Computed values

MACE-MPA-0 (machine-learned potential) gives Li3VS3Se in R3m (remark: without LO-TO splitting) a highest optical phonon frequency at Γ of 491 cm⁻¹. DFT-PBEsol predicts that MgIn2GeN4 in No. 121 (biaxially strained by -0.5% in the (100) plane) (remark: without LO-TO splitting) has a highest optical phonon frequency at Γ of 681 cm⁻¹. DFT-PBEsol gives CaYIr4 in No. 216 (biaxially strained by +1% in the (001) plane) (remark: without LO-TO splitting) a highest optical phonon frequency at Γ of 228 cm⁻¹. DFT-HSE06 gives LaBrClI in No. 6 (shear strain of +3.38% between the [100] and [010] directions) (remark: without LO-TO splitting) a highest optical phonon frequency at Γ of 209 cm⁻¹. DFT-r2SCAN gives Sc4As3S in No. 65 (biaxially strained by +1% in the (001) plane) (remark: without LO-TO splitting) a highest optical phonon frequency at Γ of 283 cm⁻¹. DFT-PBEsol predicts that Hg4STe3 in Cm (remark: without LO-TO splitting) has a highest optical phonon frequency at Γ of 244 cm⁻¹. DFT-PBEsol gives Y2HfIn3 in No. 123 (remark: without LO-TO splitting) a highest optical phonon frequency at Γ of 165 cm⁻¹. HSEsol+SOC gives LiCu3TiTe4 in No. 215 (biaxially strained by +4.5% in the (111) plane, cell otherwise fixed) (remark: without LO-TO splitting) a highest optical phonon frequency at Γ of 295 cm⁻¹. PET-OMAD-S+D3(BJ) (machine-learned potential) predicts that K4Cu4SeS3 in No. 44 (biaxially strained by -2.4% in the (010) plane) (remark: without LO-TO splitting) has a highest optical phonon frequency at Γ of 387 cm⁻¹. N12 gives CuPtAl2 in No. 65 (remark: without LO-TO splitting) a highest optical phonon frequency at Γ of 345 cm⁻¹. PET-OMat-S (machine-learned potential) predicts that Sc2AgGa3 in No. 25 (4 GPa) (remark: without LO-TO splitting) has a highest optical phonon frequency at Γ of 256 cm⁻¹. DFT-HSE06 gives B2 SrTe (remark: without LO-TO splitting) a highest optical phonon frequency at Γ of 75 cm⁻¹. DFT-HSE06 predicts that TiCu2Zn in No. 216 (remark: without LO-TO splitting) has a highest optical phonon frequency at Γ of 277 cm⁻¹. DFT-PBEsol gives Sc2MgZn in No. 123 (remark: without LO-TO splitting) a highest optical phonon frequency at Γ of 249 cm⁻¹. DFT-HSE06 gives CuAu-type CuGaTe2 (remark: without LO-TO splitting) a highest optical phonon frequency at Γ of 229 cm⁻¹. DFT-PBEsol gives PdAg in No. 221 (remark: without LO-TO splitting) a highest optical phonon frequency at Γ of 190 cm⁻¹. PET-OMat-S+D3(BJ) (machine-learned potential) gives ScMoN3 in Pmc21 (remark: without LO-TO splitting) a highest optical phonon frequency at Γ of 892 cm⁻¹. DFT-r2SCAN gives L12 TaCo3 in No. 221 (biaxially strained by +0.75% in the (001) plane) (remark: without LO-TO splitting) a highest optical phonon frequency at Γ of 274 cm⁻¹. SOGGA gives delta-AuSn in No. 194 (+0.5% [11-20] uniaxial strain) (remark: doubtful: the k-mesh, or the interpolation on it, may be too coarse; without LO-TO splitting) a highest optical phonon frequency at Γ of 169 cm⁻¹. WC predicts that PdAg2I6 in No. 162 (remark: without LO-TO splitting) has a highest optical phonon frequency at Γ of 155 cm⁻¹. rev-vdW-DF2 gives MgTe in No. 166 (remark: without LO-TO splitting) a highest optical phonon frequency at Γ of 250 cm⁻¹. DFT-PBEsol predicts that Al5N2P3 in R3m (on the lattice of Al5N2As3) (remark: without LO-TO splitting) has a highest optical phonon frequency at Γ of 639 cm⁻¹. DFT-PBEsol predicts that LaRh2Si2C in No. 139 (remark: without LO-TO splitting) has a highest optical phonon frequency at Γ of 1053 cm⁻¹. PET-OMat-S (machine-learned potential) gives Cd4Zn3Se7 in R3m (remark: without LO-TO splitting) a highest optical phonon frequency at Γ of 218 cm⁻¹. DFT-HSE06 predicts that CN in No. 58 (biaxially strained by -3% in the (010) plane) (remark: without LO-TO splitting) has a highest optical phonon frequency at Γ of 1499 cm⁻¹. Measurements on unstrained CN (Pbca) find a highest zone-centre phonon of 2340 cm⁻¹ (20 K, Raman spectroscopy). DFT-PBEsol predicts that B1 NbC (+1.5% [111] uniaxial strain) (remark: without LO-TO splitting) has a highest optical phonon frequency at Γ of 534 cm⁻¹. In experiments on unstrained NbC (Fm-3m), the zone-centre TO phonon is 17 THz (zone-centre optical mode, TO and LO not distinguished). DFT-HSE06 gives Mg4Al in No. 87 (remark: without LO-TO splitting) a highest optical phonon frequency at Γ of 253 cm⁻¹. DFT-r2SCAN predicts that scheelite SrWO4 (-1.5% [110] uniaxial strain) (remark: without LO-TO splitting) has a highest optical phonon frequency at Γ of 935 cm⁻¹. Experiment gives unstrained SrWO4 (I41/a) a highest zone-centre phonon of 921 cm⁻¹ (room-temperature Raman scattering). r2SCAN+rVV10 gives NbMoSeTe3 in P3m1 (+1.5% biaxial strain in the (0001) plane) (remark: without LO-TO splitting) a highest optical phonon frequency at Γ of 282 cm⁻¹. DFT-HSE06 gives B2 CoGa (biaxially strained by +2% in the (111) plane) (remark: without LO-TO splitting) a highest optical phonon frequency at Γ of 254 cm⁻¹. DFT-r2SCAN gives BaSrTiS4 in No. 11 (remark: without LO-TO splitting) a highest optical phonon frequency at Γ of 473 cm⁻¹. DFT-HSE06 predicts that Cu2Al2SeS3 in No. 5 (+2% [010] uniaxial strain) (remark: without LO-TO splitting) has a highest optical phonon frequency at Γ of 435 cm⁻¹.